{"formula": "löllingite-type ruthenium diarsenide", "xc": "MS2", "ΔHf [eV per atom]": -0.49}
{"formula": "NbNi3", "sg": "Pmmn", "xc": "vdW-DF2", "length of lattice vector a [angstrom]": 4.365, "length of lattice vector b [angstrom]": 5.239, "unit-cell parameter c [angstrom]": 4.658, "experimental value": "a = 4.25, b = 5.11, c = 4.54 Å (diffraction, on the paper's own axes)"}
{"formula": "calcium ferrite-type strontium indate", "xc": "r2SCAN+rVV10", "average volume per atom [Å³ per atom]": 13.2, "experimental value": "volume = 13.10 Å³/atom (diffraction)"}
{"formula": "Na2IrO3 (sodium iridate)", "sg": "C2/m", "xc": "revPBE+D3", "average volume per atom [Å³ per atom]": 11.3}
{"formula": "CuSiO3·H2O", "sg": "R-3", "xc": "r2SCAN+D3", "second-order elastic constant C33 [GPa]": 177, "second-order elastic constant C44 [GPa]": 43.7, "second-order elastic constant C66 [GPa]": 42.7}
{"formula": "arcanite (potassium sulphate)", "xc": "r2SCAN+rVV10", "atomisation energy per atom [eV per atom]": 4.43}
{"formula": "Si (silicon)", "xc": "RPBE", "remark": "of the electrons alone, at long wavelengths", "n": 3.57, "refractive index anisotropy (Δn)": 0.000, "experimental value": "refractive index = 3.44 (infrared)"}
{"formula": "ZrCl3", "sg": "P63/mcm", "xc": "GGA-PBE", "ΔHf [eV per atom]": -1.81, "experimental value": "ZrCl3 (phase not stated): formation enthalpy = -178.6 kcal/mol (298 K)"}
{"formula": "Pb3BiV3O12 (lead bismuth vanadium oxide)", "sg": "Cc", "xc": "PBE+U", "length of lattice vector a [angstrom]": 10.994, "length of lattice vector b [angstrom]": 15.556, "unit-cell parameter c [angstrom]": 9.507, "∠(a, c) [deg]": 125.33}
{"formula": "marcasite-type ruthenium diantimonide", "xc": "r2SCAN+rVV10, corrected for spin-orbit coupling", "ΔHf [eV per atom]": -0.29, "experimental value": "formation enthalpy = -50.4 kJ/mol (give or take 0.016, by direct synthesis calorimetry)"}
{"formula": "Nd4InSbS9", "sg": "P43212", "case": "on the r2SCAN structure", "xc": "HSE06 hybrid DFT", "remark": "4f levels left out", "calculated E_gap [eV]": 3.12, "experimental value": "Nd4InSbS9 (tetragonal): band gap = 2.12 eV"}
{"formula": "rhombohedral bismuth", "sg": "R-3m", "xc": "HSEsol", "second-order elastic constant C33 [GPa]": 41.5, "second-order elastic constant C44 [GPa]": 20.1, "second-order elastic constant C66 [GPa]": 30.0, "experimental value": "C33 = 40.4 GPa (4.2 K, ultrasonic pulse echo), C44 = 11.2 GPa (trigonal, single crystal, 298 K, adiabatic), C66 = 19.4 GPa (at 290 K, by ultrasonic pulse echo overlap, on a single crystal)"}